{"compound": "TiSOCl₆", "space_group": "P-1, no. 2", "system": "-3% (001) biaxial strain", "method": "SOGGA11", "calculated bandgap energy [eV]": 2.48}
{"compound": "lanthanum nickel oxide LaNiO₃", "space_group": "R-3c, no. 167", "system": "+1.5% (0001) biaxial strain", "method": "HSE06 hybrid DFT", "calculated bandgap energy [eV]": 0.00, "experiment": "unstrained LaNiO3 (R-3c): band gap 0 eV (a metal, no gap)"}
{"compound": "AuCd2InSe4", "space_group": "I-42m", "method": "MS0", "calculated bandgap energy [eV]": 0.00}
{"compound": "La₆GeTe₃S₂", "space_group": "C2/m, no. 12", "system": "+2.4% uniaxial strain parallel to [010]", "method": "HSE06 hybrid DFT", "calculated bandgap energy [eV]": 0.00}
{"compound": "Rb2LaReN4", "space_group": "I-4", "system": "on the lattice of K2LaReN4", "method": "HSEsol", "calculated bandgap energy [eV]": 2.88}
{"compound": "Pb4Se3Te", "space_group": "Cm", "method": "DFT (PBEsol)", "remark": "doubtful: the gap is so narrow that the bands may be crossed or inverted", "calculated bandgap energy [eV]": 0.07}
{"compound": "LaLuGeN₂O₂", "space_group": "P3m1, no. 156", "method": "DD-RSH-CAM", "calculated bandgap energy [eV]": 3.11}
{"compound": "yttrium titanium tantalum oxide YTiTa₂O₈", "space_group": "I-4, no. 82", "method": "HSE06 hybrid DFT", "calculated bandgap energy [eV]": 2.99}
{"compound": "lead tin sulfide PbSnS₂", "space_group": "Amm2, no. 38", "system": "-0.5% (001) biaxial strain", "method": "HSE06 hybrid DFT", "calculated bandgap energy [eV]": 0.94, "experiment": "unstrained PbSnS2 (Pnma): optical gap 1.05 eV"}
{"compound": "Ta₂In₃ intermetallic", "space_group": "P4/m, no. 83", "method": "MN15-L", "calculated bandgap energy [eV]": 0.00}
{"compound": "Hg₄CdS₃Se₂", "space_group": "R3m, no. 160", "system": "lattice parameters set to Pb₄CdS₃Se₂ values", "method": "HSE06 hybrid DFT", "calculated bandgap energy [eV]": 0.63}
{"compound": "CdY intermetallic", "space_group": "Pm-3m, no. 221", "system": "lattice parameters set to ZnY values", "method": "optB88-vdW", "calculated bandgap energy [eV]": 0.00}
{"compound": "SrSiVBiO₈", "space_group": "P3, no. 143", "method": "mBEEF", "calculated bandgap energy [eV]": 1.90}
{"compound": "Ti₂Ta₂SSe₇", "space_group": "P3m1, no. 156", "method": "HSE06+D3(BJ)", "calculated bandgap energy [eV]": 0.00}
{"compound": "MgAlInSiO₆", "space_group": "R3, no. 146", "method": "HSE06 hybrid DFT", "calculated bandgap energy [eV]": 5.44}
{"compound": "lanthanum nickel phosphide La₂Ni₄P₃", "space_group": "I-4m2, no. 119", "method": "HSE06 hybrid DFT", "calculated bandgap energy [eV]": 0.00}